{"compound": "(11-20) CdPbSSe surface", "space_group": "R3m, rhombohedral", "system": "6.1 Å thick film", "method": "r2SCAN meta-GGA", "surface energy [J/m2]": 0.37}
{"compound": "PtSn4", "space_group": "Ccce, orthorhombic", "method": "DFT (PBEsol)", "volume [Å3/atom]": 23.5, "measured": "volume 23.39 Å³/atom (diffraction)"}
{"compound": "Bi4SSe2Te3", "space_group": "Pm, monoclinic", "method": "PBE+D3(BJ)", "volume [Å3/atom]": 30.3}
{"compound": "Al3La3N2O6", "space_group": "Cm, monoclinic", "system": "neutral missing aluminum atom (4-fold site), 28-atom supercell", "method": "PBE+D3", "net spin magnetization integrated over the cell [μ_B]": 3, "max. atomic spin moment m_s [μ_B]": 1.256}
{"compound": "TiN", "space_group": "I4/mmm", "system": "neutral N vacancy, under +0.75% of biaxial strain in the (001) plane, 54-atom cell", "method": "DFT (PBEsol)", "mean outward relaxation of the nearest neighbours around the defect [Å]": 0.092, "maximum host-atom displacement [Å]": 0.097}
{"compound": "cubic AlN", "space_group": "F-43m, cubic", "system": "germanium at the aluminum position, on 1 of 27 sublattice sites", "method": "revPBE+D3", "remark": "doubtful", "net spin magnetization integrated over the cell [μ_B]": 0.325, "max. atomic spin moment m_s [μ_B]": 0.013}
{"compound": "MgTe2Zn", "space_group": "P-4m2, tetragonal", "system": "gold at the zinc position, on 1 of 8 sublattice sites", "method": "DFT (PBEsol)", "remark": "doubtful: the moment doesn't fit the electron count, so bands are partly filled on this k-mesh", "net spin magnetization integrated over the cell [μ_B]": 0.622, "max. atomic spin moment m_s [μ_B]": 0.077}
{"compound": "Al6CoPt3", "space_group": "P3m1, trigonal", "system": "neutral cobalt-on-aluminum antisite defect (site 4 of 6), 30-atom simulation cell, with respect to the elemental phases", "method": "SevenNet-l3i5 (machine-learned potential)", "formation enthalpy [eV]": 1.87}
{"compound": "K2Pb2Si2O7", "space_group": "P-3", "system": "(10-10) surface, 9.9 Å film", "method": "DFT (PBE)", "average nearest-neighbor distance ⟨d_NN⟩ [Å]": 1.904, "slab thickness between the outermost nuclei [Å]": 8.701, "minimum interatomic distance [Å]": 1.644}
{"compound": "(001) OsSSb surface", "space_group": "P2_1/c, monoclinic", "system": "11.6 Å thick film", "method": "DFT (PBEsol)", "work function φ [eV]": 4.64}
{"compound": "(110) O4SiZr surface", "space_group": "F-43m, cubic", "system": "11.7 Å thick film", "method": "PW91", "conduction band minimum below the vacuum level [eV]": 4.53}
{"compound": "(11-20) CoCu surface", "space_group": "R-3m, rhombohedral", "system": "3.7 Å thick film", "method": "SevenNet-0 (machine-learned potential)", "surface energy [J/m2]": 2.05}
{"compound": "(110) BaHg surface", "space_group": "Pm-3m, cubic", "system": "17.3 Å thick film", "method": "DFT (PBE)", "density of states N(E) averaged over approximately E_F ± 0.2 eV [states/eV per atom]": 0.819}
{"compound": "LaSi2NbO8", "space_group": "I-4m2", "method": "HSE06@PBE", "calculated bandgap [eV]": 4.25}
{"compound": "Ga3PO7", "space_group": "R3m", "method": "r2SCAN meta-GGA", "length of lattice vector a [Å]": 7.904, "c-axis lattice parameter [Å]": 6.739, "measured": "a = 7.897, c = 6.757 Å (single crystal, 293 K, single-crystal X-ray diffraction)"}
{"compound": "MgO6Sn5", "space_group": "Pmm2, orthorhombic", "system": "2D slab, 2-layer", "method": "PBEsol+D3", "remark": "doubtful", "IP [eV]": 4.51}